Calculated properties

crystal & space group & system & method & result & observed \\
\hline
As$_2$PSc$_6$Se$_3$ & C2/m & - & r2SCAN+D3(BJ) & mean atomic volume 19.7 Å^3/atom & - \\
AgGaSe2 & P42/m & - & DD-PBE0 & calculated minimum direct energy gap 3.901 eV & AgGaSe2 (chalcopyrite, I-42d): band gap = 1.83 eV (300 K) \\
Ga$_2$MgZn$_2$ & I4/mmm & - & DFT-PBEsol & mean atomic volume 17.3 Å^3/atom & - \\
VTa5Pt2 & P-4m2 & - & PBEsol+SOC & calculated band gap E$_g$ 0.00 eV & - \\
2H delafossite AgAlO$_2$ & - & - & LAK & mean atomic volume 11.4 Å^3/atom & volume = 11.09 Å³/atom (diffraction) \\
CaO$_8$TeZr$_2$ & Cmmm & (001) biaxial strain, ε = +1.5% & mTASK & calculated band gap E$_g$ 3.53 eV & - \\
Sr4SbBiO & I4mm & - & SevenNet-0 (machine-learned potential) & incompressibility 32 GPa & - \\
As$_2$OS & P$\bar{1}$ & - & rVV10 & incompressibility 23 GPa & - \\